Calculated properties

Formula; Symmetry; Method; Result; lab value
rock-salt vanadium monoxide; -; BEEF-vdW; V/N 10 A^3/atom; volume = 8.57 Å³/atom (diffraction)
Cs2MgSe8Sn3; P212121, #19; BEEF-vdW; ΔEf -0.8 eV per atom; -